Calculated properties

MgBaK₃Si in Pmmn
functional: r²SCAN
crystallographic density Dx: 1.54 g/cm^3
energy above the lowest-energy combination of other phases: 54 meV atom⁻¹
atomization energy per atom: 2.01 eV/atom
N(EF): 0.53 per eV per atom

NiWSiP in P6₃mc
functional: PBE
enthalpy of formation: -0.4 eV/atom

LiNaBr₂ in Pmc2₁
functional: HSE06
computed min. direct gap: 5.60 eV

Sn₂SrBaP₂ in P4mm
functional: linear response in PBEsol
electron-phonon coupling constant: 0.56

Ge2SiH in R-3m
functional: r2SCAN+rVV10
volume: 19 A^3/atom

CoLaGeH in P4/nmm
functional: r²SCAN
enthalpy of formation: -0.6 eV/atom

BiRbS₂ in R3̄m
functional: HSE06
computed min. direct gap: 2.45 eV
crystallographic density Dx: 5.18 g/cm^3
energy above the lowest-energy combination of other phases: -42 meV atom⁻¹

Bi₂SrS₄ in Pnma
functional: r2SCAN+rVV10
computed band gap: 1.8 eV

InPS₄ in I4̄, gap: HSE06
functional: the Bethe-Salpeter equation (on r2SCAN's bands, from HSE06's gap)
optical gap (first bright exciton, based on the HSE06 fundamental gap): 3.35 eV

Ni₂CaAs₂ in I4/mmm
functional: PBE, from the Fermi surface
average plasma frequency ωp: 4.71 eV
expt.: plasma energy 4.34 eV (single crystal, in the basal plane, 300 K, ab-plane reflectance)

SrTe in P63/mmc
functional: r²SCAN
enthalpy of formation: -2.0 eV/atom

RhBa₂H₆ in Fm3̄m
functional: phonons alone in r2SCAN, at 300 K
electronic mean free path ℓ at room temperature calculated with r²SCAN: 18.7 nm

In₂PtY in Cmcm
functional: r²SCAN
solar-weighted absorptance of a planar surface: 44 %
localized surface plasmon resonance quality factor −ε1/ε2 at 633 nm: 0.08
reflectivity at 633 nm: 57 %
daylight transmittance at a film thickness of 10 nm: 24 %

Sn₂KSbTe in R3m
functional: r2SCAN+rVV10
volume: 34 A^3/atom

Bi₂GaLiK₂ in Ibam
functional: r2SCAN+rVV10
crystallographic density Dx: 5.07 g/cm^3
energy above the lowest-energy combination of other phases: -25 meV atom⁻¹
atomization energy per atom: 2.43 eV/atom

WBiN₃ in R3c
functional: r²SCAN
enthalpy of formation: 0.0 eV/atom

Ba2HfSe4 in I4/mmm
functional: r2SCAN, of the electrons alone, at long wavelengths
n_max − n_min: 0.179
optical index n: 2.679

wurtzite-stannite HgCu₂SiSe₄
functional: r²SCAN
remark: without LO-TO splitting
highest-frequency Γ mode without LO–TO splitting: 410 cm^-1

KMo4S8 in P-1
functional: r2SCAN+rVV10
volume: 22 A^3/atom

wurtzite cobaltous oxide
functional: r²SCAN
energy gain of the FM state over the most stable alternative spin configuration: -85.4 meV per magnetic atom

CsCl-type CdCa, pH: 7
functional: a Pourbaix diagram (r2SCAN, with tabulated energies of ions and oxides)
Gibbs free energy relative to the stable Pourbaix phases at 0 V and pH 7: 2.42 eV/atom
mole fraction of constituent elements other than O and H leached or evolved as gas at 0 V, pH 7: 100 %
volume of O-bearing solid corrosion products normalized to the volume of material consumed (pH 7, 0 V): 0.0

MgSr₃Ge₂O₈ in C2/c
functional: r²SCAN
enthalpy of formation: -2.7 eV/atom

TaGe2 in P6222
functional: PBEsol
logarithmic average phonon frequency ω_log: 16.3 meV
defect-free London length λL: 64 nm
superconducting coherence length in the clean limit: 230 nm
superconducting gap anisotropy on the Fermi surface: 25 %
λ × mean-squared phonon energy: 181 meV²

LaLiCs₂I₆ in P2₁/c
functional: r2SCAN+rVV10
highest value of the Brillouin figure n⁷p²/(ρv): 514 10⁻⁹ m² s/kg
dn_avg/dP: 46.82 10⁻³ per GPa
largest stress-optical coefficient: 14.85 per TPa
maximum acousto-optical figure of merit n⁶p²/(ρv³) for longitudinal sound waves: 58.48 10⁻¹⁵ s³/kg